{"formula": "Zn2CdHgS3Se", "sg": "Amm2", "case": "+2.25% biaxial strain in the (100) plane, other dimensions held", "xc": "DFT (PBEsol)", "remark": "without LO-TO splitting", "highest phonon wavenumber at q = 0 (without LO–TO splitting) [1/cm]": 279}
{"formula": "Ag₃CuAl₄", "sg": "P4/mmm, No. 123", "xc": "HSE06 hybrid DFT", "remark": "without LO-TO splitting", "highest phonon wavenumber at q = 0 (without LO–TO splitting) [1/cm]": 242}
{"formula": "Ba₂CaSbBr₂Cl", "sg": "P4/mmm, No. 123", "xc": "HSE06 hybrid DFT", "remark": "without LO-TO splitting", "highest phonon wavenumber at q = 0 (without LO–TO splitting) [1/cm]": 154}
{"formula": "Cs2CdHgSb2", "sg": "P-6m2", "xc": "PET-MAD-S 1.6 (machine-learned potential)", "remark": "without LO-TO splitting", "highest phonon wavenumber at q = 0 (without LO–TO splitting) [1/cm]": 157}
{"formula": "Sc₃NiAu₂", "sg": "P4/mmm, No. 123", "xc": "DFT (PBEsol)", "remark": "without LO-TO splitting", "highest phonon wavenumber at q = 0 (without LO–TO splitting) [1/cm]": 260}
{"formula": "half-Heusler HfCoBi", "xc": "PET-OMat-S (machine-learned potential)", "remark": "without LO-TO splitting", "highest phonon wavenumber at q = 0 (without LO–TO splitting) [1/cm]": 207}
{"formula": "BiPO₄", "sg": "Cmcm, No. 63", "experiment": "BiPO4 (P21/c): highest zone-centre phonon 1076 cm⁻¹ (FTIR of powder)", "xc": "r2SCAN meta-GGA", "remark": "without LO-TO splitting", "highest phonon wavenumber at q = 0 (without LO–TO splitting) [1/cm]": 1051}
{"formula": "YZnAs", "sg": "P6̄m2, No. 187", "xc": "DFT (PBEsol)", "remark": "without LO-TO splitting", "highest phonon wavenumber at q = 0 (without LO–TO splitting) [1/cm]": 250}